PBEsol run on Nb4TiZrSi12 (space group P2, #3) finished: mean density of states in a window of roughly ±0.4 eV centred on EF = 0.273 states/eV per atom
LDA run on Pd2As (space group Cmc2_1, #36), +1.5% equibiaxial strain in (001), other strain components zero finished: mean density of states in a window of roughly ±0.4 eV centred on EF = 0.397 states/eV per atom
PBE run on MnZnTe2 (space group Pmmm, #47) finished: mean density of states in a window of roughly ±0.4 eV centred on EF = 0.289 states/eV per atom, maximum local spin moment = 3.833 μ_B
PBE+D3(BJ) run on SnW3Se5Te3 (space group Pm, #6), -4.5% axial strain along [010] at fixed cross-section finished: mean density of states in a window of roughly ±0.4 eV centred on EF = 0.268 states/eV per atom, total energy per atom referenced to zero strain = 22.15 meV atom⁻¹, uniaxial stress (tension positive) = -7.003 GPa
LDA (VWN) run on L10 PtFe (space group P4/mmm) finished: mean density of states in a window of roughly ±0.4 eV centred on EF = 1.264 states/eV per atom, maximum local spin moment = 2.838 μ_B; vs experiment: ordered moment = 2.8 μB (for Fe, by neutron diffraction, on a bulk sample)
RPBE run on MnAg7As4 (space group P-42m, #111), at a pressure of 1 GPa finished: mean density of states in a window of roughly ±0.4 eV centred on EF = 0.333 states/eV per atom, near-EF spin polarization = 20.56 %, maximum local spin moment = 3.435 μ_B
r²SCAN run on Mo4Cr4CN7 (space group P3m1) (remark: doubtful) finished: mean density of states in a window of roughly ±0.4 eV centred on EF = 0.568 states/eV per atom
PBE run on Bi3La5 (space group P6_3/mcm, #193) finished: mean density of states in a window of roughly ±0.4 eV centred on EF = 1.050 states/eV per atom
SCAN run on VW3Se2Te6 (space group Pm, #6) finished: mean density of states in a window of roughly ±0.4 eV centred on EF = 0.313 states/eV per atom
PBE run on Cu2OSe (space group P-6m2, #187), at a pressure of 6 GPa finished: mean density of states in a window of roughly ±0.4 eV centred on EF = 0.493 states/eV per atom, near-EF spin polarization = -14.95 %, maximum local spin moment = 0.167 μ_B
PBE run on Nb3WSe8 (space group Imm2) (remark: doubtful) finished: mean density of states in a window of roughly ±0.4 eV centred on EF = 0.591 states/eV per atom
revTPSS run on Co2W2CS (space group Pmn2_1, #31) finished: mean density of states in a window of roughly ±0.4 eV centred on EF = 0.629 states/eV per atom
PBE run on Ni2Si (space group Pnma) finished: mean density of states in a window of roughly ±0.4 eV centred on EF = 0.420 states/eV per atom
rev-vdW-DF2 run on Ti3WSe2Te6 (space group P3m1, #156) finished: mean density of states in a window of roughly ±0.4 eV centred on EF = 0.589 states/eV per atom
r²SCAN run on CrTi6C4Al (space group P-6m2, #187) finished: mean density of states in a window of roughly ±0.4 eV centred on EF = 0.386 states/eV per atom, near-EF spin polarization = 6.96 %, maximum local spin moment = 3.283 μ_B
PBE run on Pt3NiSi4 (space group Cmc21), -3% biaxial strain in the (001) plane, other dimensions held finished: mean density of states in a window of roughly ±0.4 eV centred on EF = 0.243 states/eV per atom
WC run on WHfO4 (space group Pmn2_1, #31), ε_biax = +1.2% in the (001) plane finished: mean density of states in a window of roughly ±0.4 eV centred on EF = 0.370 states/eV per atom, total energy per atom referenced to zero strain = 2.559 meV atom⁻¹, mean biaxial stress (tension positive) = 2.844 GPa
LDA run on NbTa5C6 (space group P-6, #174), at a pressure of 6 GPa finished: mean density of states in a window of roughly ±0.4 eV centred on EF = 0.513 states/eV per atom
r²SCAN run on CrPdO2 (space group C2/m, #12), +3% axial strain along [010] at fixed cross-section finished: mean density of states in a window of roughly ±0.4 eV centred on EF = 0.155 states/eV per atom, maximum local spin moment = 2.271 μ_B; vs experiment: unstrained CrPdO2 (delafossite, R-3m): ordered moment = 2.2 μB (single crystal, for Cr, 2 K, single-crystal neutron diffraction)
PBE run on Ta3CN2 (space group Imm2, #44), Imm2 ordering, 33% unlike pairs finished: mean density of states in a window of roughly ±0.4 eV centred on EF = 0.408 states/eV per atom, E_rel (reference: Imm2 ordering, 50% unlike pairs) = 0.695 meV atom⁻¹
LDA run on Ge5C7 (space group Cm, #8), ε_biax = -1.5% in the (010) plane finished: mean density of states in a window of roughly ±0.4 eV centred on EF = 0.140 states/eV per atom
LDA run on Hf3NbO8 (space group Pm-3m) (remark: doubtful) finished: mean density of states in a window of roughly ±0.4 eV centred on EF = 0.325 states/eV per atom
r²SCAN run on SnNi2Nb8Si (space group P422, #89) finished: mean density of states in a window of roughly ±0.4 eV centred on EF = 0.799 states/eV per atom
r2SCAN+D3(BJ)-ATM+SOC run on Bi2Se (space group P-3m1, #164) finished: mean density of states in a window of roughly ±0.4 eV centred on EF = 0.342 states/eV per atom
r²SCAN run on WCuS4 (space group P-1, #2) finished: mean density of states in a window of roughly ±0.4 eV centred on EF = 0.403 states/eV per atom
LAK run on Sb10Te3 (space group R-3m, #166), ε_biax = +1.5% in the (0001) plane finished: mean density of states in a window of roughly ±0.4 eV centred on EF = 0.187 states/eV per atom
RPBE run on W3NbS8 (space group P-6m2, #187), uniaxial [0001] strain of +2% finished: mean density of states in a window of roughly ±0.4 eV centred on EF = 0.189 states/eV per atom
rev-vdW-DF2 run on SnZr2WS8 (space group P3m1) finished: mean density of states in a window of roughly ±0.4 eV centred on EF = 0.216 states/eV per atom
optB88-vdW run on Ti2NbHfO8 (space group Cmm2, #35), at a pressure of 2.5 GPa (remark: doubtful) finished: mean density of states in a window of roughly ±0.4 eV centred on EF = 0.343 states/eV per atom, near-EF spin polarization = 37.88 %
PBE run on Mn4CaO8 (space group R-3m, #166), ε_biax = -1% in the (0001) plane finished: mean density of states in a window of roughly ±0.4 eV centred on EF = 0.349 states/eV per atom, near-EF spin polarization = -99.48 %, maximum local spin moment = 2.454 μ_B
PW91 run on V2Ti3Si3 (space group P6_3/mcm, #193), ε_biax = +1.5% in the (10-10) plane finished: mean density of states in a window of roughly ±0.4 eV centred on EF = 0.702 states/eV per atom
PBEsol run on Ir3VO8 (space group Cmmm) finished: mean density of states in a window of roughly ±0.4 eV centred on EF = 0.467 states/eV per atom, near-EF spin polarization = 18.95 %, maximum local spin moment = 0.728 μ_B